Simulation summary

formula  space group  system  theory  remark  result  measured
cubic Ag3AsSe4  No. 215  Ge atom occupying an As lattice site (GeAs), site fraction 1/4  HSE06  -  DOS near EF (about ±0.4 eV) 0.370 states/eV per atom  -
tetragonal lanthanum indium tin germanide (La4InSnGe4)  No. 83  -  HSE06  -  calculated band gap 0.0 eV  -
trigonal Cd3HgS2Te2  No. 156  (11-20) facet, 10.9 Å thick  AM05  -  electron affinity 4.0 eV  -
orthorhombic zirconium gold carbide (Zr3AuC)  No. 63  (110) facet, 12.9 Å thick  MACE-MPA-0 (machine-learned potential)  -  surface energy γ 1.9 J/m^2  -
tetragonal tungsten molybdenum oxide (WMo2O6)  No. 136  (001) facet, 8.1 Å thick  HSE06  -  DOS near EF (about ±0.2 eV) 0.229 states/eV per atom  -
tetragonal barium manganese iron phosphide (BaMnFeP2)  No. 119  Cl atom occupying a P lattice site (ClP), site fraction 1/10  PBEsol+DMFT  -  long-time d-shell moment in the paramagnet (maximum over sites) 0.887 μ_B; maximum equal-time d-shell moment 2.148 μ_B  -
Ag6Al  I4/mmm  -  PBEsol  -  formation energy per atom 0.0 eV per atom  -
hexagonal titanium sulfide (TiS)  No. 187  P atom occupying a S lattice site (PS), site fraction 1/27  r2SCAN+D3(BJ)  -  DOS near EF (about ±0.4 eV) 0.315 states/eV per atom  -
rhombohedral CaLaAsSe  No. 160  (11-20) facet, 10.7 Å thick  BEEF-vdW  doubtful: it includes the strain energy of another functional's geometry  surface energy γ 1.0 J/m^2  -
triclinic lithium niobium oxide (LiNb3O8)  No. 1  neutral O vacancy (VO) (site 4 of 8), 36 atoms per supercell  RS-DDH  -  calculated widest gap in the density of states around EF 3.302 eV; calculated ε(lowest unoccupied) − ε(highest occupied) 1.038 eV; net spin magnetization integrated over the cell 2 μ_B; highest spin magnetic moment among all atomic sites 0.395 μ_B  undoped LiNb3O8 (P21/c): band gap 3.76 eV (powder, diffuse reflectance)
orthorhombic MgHg2SSe2  No. 36  (110) facet, 12.6 Å thick  HSE06  -  calculated Eg (direct) 1.883 eV  -
hexagonal CuCNS  No. 186  Ga atom occupying a Cu lattice site (GaCu), site fraction 1/8  DSH  -  calculated widest gap in the density of states around EF 4.179 eV; calculated ε(lowest unoccupied) − ε(highest occupied) 4.179 eV  undoped CuCNS (P63mc): band gap 3.6 eV